Calculated properties

crystal; space group; case; measured; functional; remark; result
Bi3SbSeTe5; Cm; -1% biaxial strain in the (100) plane; -; GFN1-xTB (tight binding); -; "E_strain 1.144 meV atom⁻¹; average in-plane stress (σ_xx + σ_yy)/2 (tensile > 0) -0.622 GPa"
MoHfN2; P-3m1; biaxial ε_∥ = +1%, (0001) plane; -; DFT (LDA); -; (0001) out-of-plane strain -0.521 %
hexagonal tungsten disilicide; -; -; WSi2 (I4/mmm): volume 13.48 Å³/atom (diffraction); DFT-PBEsol; -; volume per atom 13.4 Å³/atom
MnO (manganese(II) oxide); P42/mmc; -; MnO (Fm-3m): band gap 3.6 eV; revPBE; not the ground state; calculated E_gap 0.00 eV
Ga3InSeS3; P3m1; (0001) plane strained biaxially by +1.6%, remaining dimensions unchanged; -; PBE+D3(BJ); -; "mean NN distance 2.442 angstrom; smallest first-neighbour distance of sulfur 2.391 angstrom; d_max from S to its first coordination shell 2.509 angstrom"
TiSiO4 (titanium orthosilicate); Cmmm; -; -; MACE-MPA-0+D3(BJ) (machine-learned potential); -; enthalpy of formation -3.03 eV atom⁻¹
Li3WBr6; Fm-3m; -; -; PET-MAD-S 1.6 (machine-learned potential); -; lowest Γ-point phonon frequency excluding acoustic modes (imaginary reported as negative) -163.1 cm⁻¹
ZnMgO2; P3m1; -; -; DFT-PBE; -; K_0 121 GPa
CuPt-ordered AlGaAs2; R3m; under an applied pressure of 0.5 GPa; -; MACE-MPA-0 (machine-learned potential); -; lowest Γ-point phonon frequency excluding acoustic modes (imaginary reported as negative) 70.93 cm⁻¹
NiPtFe2; Pmm2; -; -; EAM (force field); -; volume per atom 11.7 Å³/atom
α-Si3N4; P31c; -3.6% biaxial strain in the (0001) plane, other dimensions held; unstrained Si3N4 (amorphous): electronic permittivity 4.2; DFT-PBEsol; -; "lowest Γ-point phonon frequency excluding acoustic modes (imaginary reported as negative) 178.9 cm⁻¹; average ε_∞ 4.277"
CrLiNa2F6; Fm-3m; -; -; PBE+U; -; lattice parameter a 7.841 angstrom
SnHfS4; P3m1; -; -; DFT-HSE06; -; calculated E_gap 2.01 eV
Ni2PtCoFe4; P4/mmm; -; -; DFT-PBE; -; "DOS near E_F (about ±0.2 eV) 0.897 states/eV per atom; degree of spin polarisation around E_F -28.22 %; largest local magnetic moment (spin contribution) 2.635 μB"
NiMoWTa; F-43m; -; -; EAM (force field); without LO-TO splitting; maximum zone-center phonon frequency (no LO-TO splitting) 206 cm⁻¹
Ru11V4Ge5; R-3m; -; -; DFT-PBE; -; largest local magnetic moment (spin contribution) 0.860 μB